DFT results

Formula & Symmetry & Case & Method & Remark & Result & expt. \\
\hline
Zr$_{2}$Pt$_{2}$GaSb & I-42d, no. 122 & +1.6% uniaxial strain parallel to [110] & DD-PBE0 & - & calculated smallest direct gap 1.235 eV & - \\
La2Pt4ZnAg3 & C222 & -1% biaxial strain in the (100) plane & SevenNet-l3i5 (machine-learned potential) & - & energy relative to the unstrained cell 2.015 meV/atom; mean in-plane stress, positive in tension -1.562 GPa & - \\
Ge4Se3Te & Cmmm & - & LDA & - & volume 22 Å³ per atom & - \\
LiInAs & P-3m1, no. 164 & - & PBEsol & - & volume 23 Å³ per atom & - \\
Ga$_{2}$AlAsSb$_{2}$ & P3m1, no. 156 & +0.75% uniaxial strain parallel to [0001] & r2SCAN & without LO-TO splitting & highest zone-center phonon frequency 329 cm⁻¹ & - \\
ordered Ge$_{0.5}$SiSn$_{0.5}$C & P3m1, no. 156 & strained +3.6% in shear between [1-100] and [11-20] & LDA & - & density of states within about 0.2 eV of the Fermi level 0.143 states/eV per atom & - \\
PbSi$_{3}$Ge$_{4}$ & R3m, no. 160 & - & PET-OMAD-S (machine-learned potential) & - & volume 23 Å³ per atom & - \\
CsCa2TaO5 & Immm & on the lattice of RbCa2TaO5 & r2SCAN & - & static dielectric constant 20 & - \\
Co$_{2}$Si & Fm-3m, no. 225 & ε$_{biax}$ = +2% in the (001) plane, all other strains zero & PBEsol & - & lowest optical phonon at the zone centre (negative if imaginary) 224.0 cm⁻¹ & - \\
GeSi3 & Pmmn & +3% biaxial strain in the (001) plane & r2SCAN & - & energy relative to the unstrained cell 18.89 meV/atom; mean in-plane stress, positive in tension 4.777 GPa & - \\
Ag3AsSe4 & P-43m & -2.4% biaxial strain in the (111) plane & HISS & doubtful & calculated band gap 0.8 eV & - \\
HfNi$_{2}$Si$_{2}$ & I4/mmm, no. 139 & - & N12 & - & volume 13 Å³ per atom & - \\
HgIn$_{2}$Se$_{2}$ & R-3m, no. 166 & - & MN15 & - & calculated smallest direct gap 2.638 eV & - \\
B6NP5 & Pmm2 & - & PBEsol & - & bulk modulus 183 GPa & - \\
SnCd$_{2}$SSe$_{2}$ & P3m1, no. 156 & - & r2SCAN & - & lowest optical phonon at the zone centre (negative if imaginary) 45.84 cm⁻¹ & - \\
Sr2HfO4 & Pbam & - & HSE06 & - & volume 15 Å³ per atom & - \\
ordered Hf$_{0.5}$Ti$_{0.5}$Se$_{3}$ & Pm, no. 6 & at the lattice parameters of HfTiS$_{6}$ & LDA & - & density of states within about 0.2 eV of the Fermi level 0.188 states/eV per atom & - \\
TaSi4C5 & P3m1 & - & GFN1-xTB (tight binding) & doubtful: the cell is unstable against strain in DFT & elastic constant C44 71.10 GPa; Poisson's ratio (Hill average) 0.275; longitudinal speed of sound in a polycrystal 7.946 km/s; transverse speed of sound in a polycrystal 4.425 km/s; elastic Debye temperature 644.4 K & - \\
Zr$_{2}$TiN & Immm, no. 71 & - & r2SCAN & - & electron-phonon coupling constant λ 0.356; electrons' mean free path at 300 K 5.025 nm & - \\
Al3P2As & Imm2 & +0.8% biaxial strain in the (001) plane & LDA & - & energy relative to the unstrained cell 0.956 meV/atom; mean in-plane stress, positive in tension 0.959 GPa & - \\
AlB2-type ScB2 & P6/mmm & - & PBEsol & - & density of states within about 0.2 eV of the Fermi level 0.308 states/eV per atom; mean Fermi velocity 6.052 10⁵ m/s; shear modulus (Hill average) 203.0 GPa; Young's modulus (Hill average) 455.4 GPa; elastic constant C11 512.7 GPa; elastic constant C12 49.29 GPa & Young's modulus = 480 GPa (experiment quoted from Levchenko et al.) \\
ZrPt$_{6}$Si$_{4}$ & P-6m2, no. 187 & - & mBEEF & - & formation energy -0.8 eV per atom & - \\
AlGaV2O8 & C2/m & - & r2SCAN & - & formation energy -2.6 eV per atom & - \\
wurtzite CdSe & - & - & PBEsol & - & volume 28 Å³ per atom & volume = 28.05 Å³/atom (diffraction) \\